Hg4S2SeTe [P3m1]
functional: Stillinger-Weber (force field)
bulk modulus: 55 GPa

Ir$_3$O$_8$Ru [R$\bar{3}$, #148], +3% biaxial strain in the (11-20) plane
functional: MACE-MPA-0 (machine-learned potential)
volume: 10.5 Å³/atom

O$_6$PbSr$_2$Ti [P4mm, #99]
functional: DFT-PBEsol
mean electron effective mass: 0.31 m_e

CaO$_6$SnSrTi [I$\bar{4}$, #82], -1% biaxial strain in the (100) plane
functional: DFT-PBE
energy relative to the unstrained cell: 2.658 meV/atom
mean in-plane stress, positive in tension: -3.241 GPa

cadmium selenite (CdSeO$_3$) [Pnma, #62], +3.38% shear strain between [010] and [100]
functional: HSE06@PBE
calculated band gap: 4.59 eV

PtSi$_8$Ti$_6$Zr [Pm, #6]
functional: DFT-r2SCAN
lattice constant a: 5.019 Å
lattice constant b: 3.683 Å
lattice constant c: 13.12 Å
density: 5.466 g/cm³
mean distance to the nearest neighbour: 2.490 Å
β of the conventional cell: 90.92 °

Bi$_2$GeTe$_4$, sheet, +4% biaxial strain in its plane
functional: r2SCAN+SOC
calculated band gap: 0.00 eV

diplatinum silicide (Pt$_2$Si) [Pnma, #62]
functional: MACE-MPA-0 (machine-learned potential)
volume: 15.0 Å³/atom
experimental value: Pt2Si (I4/mmm): volume = 15.49 Å³/atom (diffraction)

BeCd$_3$S$_3$Se [R3m, #160], +3% shear strain between [1-100] and [11-20]
functional: DFT-r2SCAN
mean distance to the nearest neighbour: 2.312 Å
shortest distance from Be to its first shell of neighbours: 2.141 Å
longest distance from Be to its first shell of neighbours: 2.292 Å

N$_2$NbZr [P4/mmm, #123], -2% uniaxial strain along [110]
functional: PET-OMat-S (machine-learned potential)
volume: 11.4 Å³/atom

C$_3$GeSi$_3$Sn [Pmm2, #25]
functional: DFT (LDA)
density of states within about 0.2 eV of the Fermi level: 0.160 states/eV per atom

ordered inverse spinel magnesium orthotitanate
functional: DFT-r2SCAN
mean electron effective mass: 3.40 m_e

Ag$_3$Sb [Pm$\bar{3}$m, #221]
functional: DFT-PBE
volume: 19.8 Å³/atom
experimental value: Ag3Sb (Pmm2): volume = 18.69 Å³/atom (diffraction)

As$_2$In$_3$P [P3m1, #156]
functional: DFT-PBEsol
formation energy: -0.19 eV/atom

Br$_4$CMg$_4$ [I4/mmm, #139], at 1.5 GPa
functional: DFT-PBE
mean electron effective mass: 0.13 m_e

GaAlO3 [R3c]
functional: DFT-HSE06
calculated band gap: 5.79 eV
experimental value: GaAlO3 (alloy, R-3c): band gap = 6.45 eV (film, XPS energy-loss onset)

MgO$_6$Sn$_2$Zn [Pmc2$_1$, #26]
functional: DFT (LDA)
mean electron effective mass: 0.20 m_e

Ga$_2$SSe [P$\bar{6}$m2, #187]
functional: DFT (LDA)
calculated smallest direct gap: 0.821 eV

Sn4Se3S [Pm-3m]
functional: DFT-PBE
volume: 27.1 Å³/atom

PtSe$_2$Zn [C2/m, #12]
functional: PET-MAD-S 1.6 (machine-learned potential)
volume: 20.6 Å³/atom

NbO$_5$Ta [P2$_1$/m, #11], +1.2% uniaxial strain along [010]
functional: DFT-PBE
volume: 14.2 Å³/atom

silver indium telluride (AgInTe$_2$) [R$\bar{3}$m, #166]
functional: DFT-PBEsol
volume: 26.1 Å³/atom
experimental value: AgInTe2 (I-42d): volume = 33.02 Å³/atom (diffraction)

NbRuSi [F$\bar{4}$3m, #216]
functional: r2SCAN+rVV10
formation energy: -0.37 eV/atom

MgSe$_6$Zn$_5$ [P3m1, #156]
functional: DFT (LDA)
density: 5.116 g/cm³
mean distance to the nearest neighbour: 2.427 Å
lattice constant a: 3.968 Å
lattice constant c: 19.64 Å
mean distance from the Se site to its 4 nearest neighbours: 2.439 Å